First-principles data

Calculations on FeNiP (#189) ([11-20]–[0001] shear strain: +1.8%) with r²SCAN yield a net moment of 0.74 μB/atom.
When unstrained SiC (24-layer polytype, R3m) is measured, the volume is 10.37 Å³/atom (diffraction). With GFN1-xTB (tight binding), we obtain for SiC (#44) (+1.5% (010) biaxial strain) a volume of 11.9 Å³/atom.
With PET-OMAD-S (machine-learned potential), we obtain for TiMoPd (#129) a shear modulus (Hill average) of 69.35 GPa, a Young's modulus (Hill average) of 184.7 GPa, an elastic constant C11 of 264.9 GPa, an elastic constant C12 of 157.2 GPa, an elastic constant C13 of 141.7 GPa and an elastic constant C33 of 241.9 GPa.
Calculations on SrMgO2 (P4/nmm) with PBEsol+D3(BJ) yield a volume of 13.4 Å³/atom.
Calculations on LiHfPtGa (#216) with LAK yield a volume of 15.7 Å³/atom.
Calculations on Ta₂AlC MAX phase (-2% (11-20) biaxial strain) with MS-PBEl yield a volume of 13.9 Å³/atom.
With HISS, we obtain for W2Mo (Fmmm) a density of states within about 0.2 eV of the Fermi level of 0.283 states/eV per atom and a mean Fermi velocity of 9.715 10⁵ m/s.
With r²SCAN, we obtain for BaCu₂Al (#166) a volume of 23.0 Å³/atom.
Measurements on unstrained SiO2 (P42/mnm) find a highest zone-centre phonon of 966.2 cm⁻¹ (Raman). Calculations on SiO₂ (#5) (-1.5% axial strain in the [100] direction) with GGA-PBEsol (remark: without LO-TO splitting) yield a top optical phonon of 1180 cm-1.
Experimentally, CaO (Fm-3m) has a volume of 13.97 Å³/atom (293 K, diffraction). With SOGGA, we obtain for rock-salt CaO (Fm-3m) a volume of 13.6 Å³/atom.
Calculations on PdNiSi₂ (#31) with MACE-MPA-0 (machine-learned potential) yield a lowest optical phonon at the zone centre (negative if imaginary) of 99.15 cm⁻¹.
With HSE, we obtain for Ga3As2Sb (P3m1) (on the lattice of Al3As2Sb) a computed smallest direct gap of 0.253 eV.